Simulation summary

| Formula | Symmetry | Case | Method | Remark | Result | observed |
|---|---|---|---|---|---|---|
| Mn₅Ga₂Ge | I4̄m2 | -2% (001) biaxial strain | DFT-r2SCAN | not the ground state | net magnetic moment μ 0.00 μB/atom | - |
| Mn4Fe8CoNi | C2 | - | DFT-r2SCAN | doubtful: it includes the strain energy of another functional's geometry | ΔH_f 0.38 eV per atom | - |
| Cs₂KYBr₆ | Fm3̄m | +3.6% biaxial strain parallel to (001), zero out-of-plane strain | B3PW91 | - | calculated band-gap energy 5.75 eV | - |
| Sc6PSb5 | C2/m | - | DFT-PBEsol | - | DOS near E_F (about ±0.4 eV) 0.234 states/eV per atom | - |
| TiFeO₃ | R3̄c | - | DFT-HSE06 | not the ground state | max. atomic spin moment m_s 3.711 μ_B | TiFeO3 (ilmenite, R-3): ordered moment 4 μB (for Fe) |
| Ru₆SiSb | P4/mmm | - | DFT-PBEsol | - | DOS near E_F (about ±0.2 eV) 1.489 states/eV per atom; max. atomic spin moment m_s 0.007 μ_B | - |
| Nb₂MoAu₂ | I4/mmm | - | DFT-r2SCAN | - | elastic constant C33 284.4 GPa; elastic constant C44 67.10 GPa; ν (Hill average) 0.346; polycrystalline longitudinal elastic wave velocity v_l 4.770 km s⁻¹; shear sound speed (polycrystalline) 2.316 km s⁻¹; Debye temperature from elastic constants 300.5 K | - |
| PdAu2F5 | C2/m | - | SevenNet-l3i5 (machine-learned potential) | doubtful: it relaxed to a cell whose proportions differ from the given one's by over 8% | ΔH_f -0.95 eV per atom | - |
| KTl₃I₄ | Cmmm | - | SevenNet-0 (machine-learned potential) | - | bulk modulus K 13 GPa | - |
| Co₄PdCu | P6̄ | - | DFT (LDA) | - | local orbital moment on the most magnetic species 0.074 μ_B; ν (Hill average) 0.331; polycrystalline longitudinal elastic wave velocity v_l 5.974 km s⁻¹; shear sound speed (polycrystalline) 3.002 km s⁻¹; Debye temperature from elastic constants 451.3 K | - |
| hexagonal WO₃ | P6/mmm | - | AM05 | - | cell volume per atom 15.1 Å³/atom | volume 14.99 Å³/atom (diffraction) |
| K₂NaP | P6₃/mmc | - | DFT-PBEsol | - | cell volume per atom 29.6 Å³/atom | - |
| A7 P | R-3m | -2% biaxial strain in the (0001) plane | DFT (LDA) | - | calculated band-gap energy 0.00 eV | unstrained P (black phosphorus, Cmce): band gap 0.31 eV (single crystal, literature experiment) |
| C₃₂H₃₀O₈S₂ | P1̄ | external pressure of 1.5 GPa | r2SCAN+D3(BJ) | doubtful: the cell isn't fully relaxed; without LO-TO splitting | highest-frequency Γ mode without LO–TO splitting 3235 cm^-1 | - |
| ZrSiC₂ | P3m1 | - | DFT-PBEsol | - | cell volume per atom 13.2 Å³/atom | - |
| BaPbSc₄O₈ | F4̄3m | - | evGW0@r2SCAN | - | calculated band-gap energy 4.32 eV | - |